Simulation summary

We ran DFT-PBEsol on a (10-11)-oriented surface of epsilon-TiO (4.7 Å thick film) and found that its E_surf is 1.74 J/m2.
When a (001)-oriented surface of MgTiO3 (space group C2/m) (11.8 Å thick film) is calculated with rigid-ion Morse (force field), the E_surf is 1.02 J/m2.
When a (110)-oriented surface of MgLu2Ga (space group Fm-3m) (10.0 Å thick film) is calculated with DFT-PBEsol, the ⟨d_NN⟩ is 3.012 Å, the geometric slab thickness excluding atomic radii is 8.746 Å and the closest atom–atom distance is 2.942 Å.
We ran DFT-PBEsol on Zr2Ti3N5 (space group R-3m) and found that its unit cell dimension a is 3.077 Å and its lattice parameter c is 37.67 Å.
We ran PW91 on the (100) surface of Li2AuNiO4 (space group I-4m2) (8.6 Å film) (remark: doubtful) and found that its density of states within about 0.2 eV of the Fermi energy is 0.417 states/eV per atom.
When Cd3SSe2 (space group Imm2) is calculated with DFT-PBE, the calculated lowest direct bandgap is 0.616 eV.
When a sheet of BiAsSe2Te (space group R3m) (2 layers) is calculated with SevenNet-l3i5+D3(BJ) (machine-learned potential), the cleavage energy is 0.34 J/m2.
We ran DFT-PBEsol on neutral V_N (site 2 of 2) in β-Si3N4 (space group P63/m) (42-atom supercell) and found that its avg. 1NN radial relaxation around the defect (+ outward, − inward) is -0.095 Å and its maximum host-atom displacement is 0.218 Å.
When Ga2PAs (space group P3m1) is calculated with DFT-HSE06, the calculated band gap is 1.53 eV. In the lab, Ga2PAs (alloy, F-43m) shows a band gap of 2.0 eV (300 K).
We ran revTPSS on neutral V_C in Ti3CN2 (space group P21/m) (relative to the pure elements, supercell of 24 atoms) (remark: doubtful: it includes the strain energy of another functional's geometry) and found that its formation enthalpy is 1.28 eV.
We ran DFT-r2SCAN on a (11-20)-oriented surface of CuCrSe2 (space group R3m) (7.4 Å thick film) and found that its E_vac − E_F is 5.00 eV.
We ran r2SCAN+D3(BJ) on a sheet of ZrSn3S8 (space group C2/m) (1 layer) and found that its calculated lowest direct bandgap is 1.581 eV.
When Ta2WMo2 (space group C2/m) is calculated with EAM (force field), the incompressibility is 245 GPa.
We ran DFT (LDA) on a (11-20)-oriented surface of Ga2Al2P3As (space group R3m) (5.9 Å thick film) and found that its conduction band minimum below the vacuum level is 5.17 eV.
We ran DFT-HSE06 on BiSbSeTe2 (space group R3m) (remark: doubtful: the step to a band edge, which was taken from another method's bands, may not hold here) and found that its calculated band gap is 0.20 eV.
We ran DFT-PBEsol on a (001)-oriented surface of orthorhombic InS (3.9 Å thick film) and found that its calculated lowest direct bandgap is 1.508 eV. In the lab, bulk InS (orthorhombic, Pnnm) shows a smallest direct gap of 2.58 eV (single crystal, 10 K, optical absorption).
We ran HSE06@PBE on the (100) surface of In5P4As (space group Imm2) (4.2 Å film) and found that its calculated lowest direct bandgap is 2.370 eV.
When a (100)-oriented surface of Au3CuSn4 (space group C2/m) (5.4 Å thick film) is calculated with DFT-PBEsol, the E_vac − E_F is 4.57 eV.
We ran PBE+D3(BJ) on neutral S_i in HfZrS3Se (space group P3m1) (24-atom supercell) and found that its maximum host-atom displacement is 1.044 Å.
We ran DFT-PBE on HfTiN2 (space group P4/mmm) and found that its calculated band gap is 0.00 eV.
We ran r2SCAN+D4 on neutral H_i in AlGaN2 (space group Cm) ((11-20) biaxial strain ε = -1%, 32-atom cell, relative to the pure elements) (remark: doubtful: it includes the strain energy of another functional's geometry) and found that its formation enthalpy is 3.54 eV.
When Te_Br in a sheet of Y2C2IBr (sublattice concentration 1/4) is calculated with DFT-PBE (remark: doubtful), the E_vac − E_F is 5.11 eV.
When TiMoN2 (space group P-3m1) is calculated with rVV10 (remark: doubtful: it includes the strain energy of another functional's geometry), the ΔE_f is -0.97 eV/atom.
We ran DFT-PBEsol on Cu_Mg (next to 1 S and 3 Se) in Mg3SSe2 (space group Imm2) (sublattice concentration 1/15) and found that its substitutional energy is 3.13 eV.
We ran DFT-PBEsol on NaLiAl2O4 (space group C2221) and found that its ΔE_f is -2.69 eV/atom.
We ran PBE+D3 on Al3GaAs4 (space group P-43m) and found that its V/N is 23.2 Å³/atom.
We ran DFT-r2SCAN on neutral Al_i in dhcp Al (space group P63/mmc) (36-atom supercell) and found that its density of states within about 0.4 eV of the Fermi energy is 0.357 states/eV per atom.
We ran DFT-PBE on a (001)-oriented surface of rock-salt LuN (7.0 Å thick film) and found that its conduction band minimum below the vacuum level is 2.85 eV.
We ran PET-OMat-S (machine-learned potential) on ScInN2 (space group R-3m) and found that its VRH shear modulus G is 94.41 GPa, its aggregate Young's modulus Y (VRH) is 240.3 GPa, its elastic constant C11 is 342.0 GPa, its elastic constant C12 is 107.1 GPa, its elastic constant C13 is 92.45 GPa and its elastic constant C33 is 320.2 GPa.
When a (001)-oriented surface of MgO (space group Fm-3m) (4.2 Å thick film) is calculated with DFT-r2SCAN, the conduction band minimum below the vacuum level is 1.60 eV. Experiment gives MgO (Fm-3m) an electron affinity of 1 eV.
We ran DFT-PBEsol on neutral V_C (next to 1 Ge and 3 Si) in Ge3Si2C (space group Cm) (36-atom supercell) and found that its avg. 1NN radial relaxation around the defect (+ outward, − inward) is -0.175 Å and its maximum host-atom displacement is 1.272 Å.
We ran PET-OMat-S (machine-learned potential) on neutral V_Sc in ScCuOTe (space group Pmm2) (relative to the pure elements, supercell of 32 atoms) and found that its formation enthalpy is 5.17 eV.